DFT results

cubic Nb(001) (space group Im-3m, No. 229), 14.7 Å thin film by DFT-PBE → work function 3.61 eV [experimental value: work function = 4.02 eV (bcc, single crystal, (001) face)]
beta-Si3N4 (space group P63/m) by DFT (LDA) (remark: doubtful: it includes the strain energy of another functional's geometry) → heat of formation -1.40 eV atom⁻¹ [experimental value: formation enthalpy = -828 kJ/mol, or -1.226 eV/atom (powder, 298.15 K, fluorine combustion calorimetry)]
monoclinic PtSnSSe₃ (space group Pm, No. 6) by PET-OMat-S+D3(BJ) (machine-learned potential) → atomic volume 21.8 Å^3/atom
diamond cubic Si (space group Fd-3m) by DFT-PBE → polycrystalline longitudinal sound velocity 8.683 km/s, speed of sound (shear waves, polycrystal) 5.228 km/s, Debye temperature from elastic wave velocities 629.4 K [experimental value: longitudinal speed of sound = 8.98 km/s (cubic, 0 K), transverse speed of sound = 5.84 km/s (approximate), Debye temperature = 658 K (diamond)]
cubic Ag₃Ni(111) (space group Pm-3m, No. 221), 9.0 Å thin film by DFT-r2SCAN (remark: doubtful) → DOS within ~0.2 eV of E_F 0.479 states/eV per atom
rhombohedral TaHfC₂ (space group R-3m, No. 166), neutral tantalum vacancy, 28-atom host supercell, chemical potentials taken from the elemental phases by DFT-PBEsol (remark: doubtful: it includes the strain energy of another functional's geometry) → E_form 6.65 eV
monoclinic SiS₂O₆ (space group P2₁/c, No. 14) by DFT-r2SCAN → mass density 2.855 g/cm^3, nearest-neighbor distance averaged over all atoms 1.569 Å, lattice parameter a 4.774 Å, cell parameter along the b axis 6.583 Å, unit-cell parameter c 8.410 Å, conventional-cell β 124.1 deg
Ge2SiN4 (space group I-42d), neutral Ge-on-Si antisite, 28-atom cell, from the pure elements by DFT-PBE → E_form 2.41 eV
InGaAl2N4 (space group P3m1) by HSE06@PBE → theoretical E_g (direct) 2.268 eV
YTaSe6 (space group Pm) by r2SCAN+D3(BJ) → avg. NN distance (Se) 2.520 Å
orthorhombic AlCuTa₂ (space group Pmmm, No. 47) by DFT-PBEsol → DOS within ~0.2 eV of E_F 0.524 states/eV per atom, Fermi velocity averaged over the Fermi surface 3.763 10⁵ m/s, shear modulus (VRH average) 71.73 GPa, Young's modulus (Voigt–Reuss–Hill average) 190.2 GPa, isotropic Poisson ratio (VRH) 0.326, polycrystalline longitudinal sound velocity 4.775 km/s
orthorhombic HgZnMgTe₃(100) (space group Imm2, No. 44), 8.9 Å thin film by DFT-PBE (remark: doubtful: it includes the strain energy of another functional's geometry) → surface formation energy 0.25 J m-2
BN (space group P-6m2), sheet, 5 layers by rev-vdW-DF2 → energy of cleavage 0.39 J m-2
orthorhombic NbCuCs₂Se₄ (space group Fddd, No. 70) by SevenNet-l3i5+D3(BJ) (machine-learned potential) → atomic volume 32.4 Å^3/atom [experimental value: volume = 33.39 Å³/atom (293 K, diffraction)]
orthorhombic Zr₂Hf₃N₅ (space group Immm, No. 71), neutral zirconium antisite on the hafnium site (site 2 of 2), cell size N_atoms = 30 by AM05 → DOS within ~0.4 eV of E_F 0.296 states/eV per atom
orthorhombic Hg₃CdI₃Br₅ (space group Pmm2, No. 25) by DFT (LDA) → electron effective mass 0.19 m0
rhombohedral In₂PSb(11-20) (space group R3m, No. 160), 8.8 Å thin film by PBE+D3 (remark: doubtful: it includes the strain energy of another functional's geometry) → surface formation energy 0.52 J m-2
TaNbTe5Se3 (space group P1) by DFT-PBEsol → mass density 7.283 g/cm^3, nearest-neighbor distance averaged over all atoms 2.739 Å, lattice parameter a 6.211 Å, cell parameter along the b axis 6.365 Å, unit-cell parameter c 6.627 Å, average distance between Te and its 5 nearest neighbours 2.992 Å
TiSi₂, (001)-oriented slab, ca. 8 Å thick, outermost titanium exchanged for tantalum by DFT (LDA) → nearest-neighbor distance averaged over all atoms 2.533 Å, thickness between the outermost atoms 6.545 Å, distance from a substituent to the closest unsubstituted atom of the slab 2.516 Å
rhombohedral Ga₂S₃(11-20) (space group R-3c, No. 167), 6.2 Å thin film by r2SCAN+D3(BJ) (remark: doubtful: it includes the strain energy of another functional's geometry) → surface formation energy 0.54 J m-2
BaPCl (space group Cc) by LAK → theoretical energy gap 1.17 eV
zinc-blende InAs, neutral indium antisite on the arsenic site, In-rich case, periodic cell with 32 atoms by PET-OMat-S (machine-learned potential) → E_form 1.42 eV
orthorhombic NbVO₄ (space group Pmn2₁, No. 31) by DFT (LDA) → DOS within ~0.4 eV of E_F 0.481 states/eV per atom, spin polarization ratio near the Fermi energy 53.94 %, maximum site-projected spin moment 1.101 μ_B
MgZnF4 (space group Cmmm), (100) surface, 9.7 Å film by DFT (LDA) → nearest-neighbor distance averaged over all atoms 1.938 Å, film thickness (nucleus to nucleus) 8.962 Å, minimum atomic pair distance r_min 1.880 Å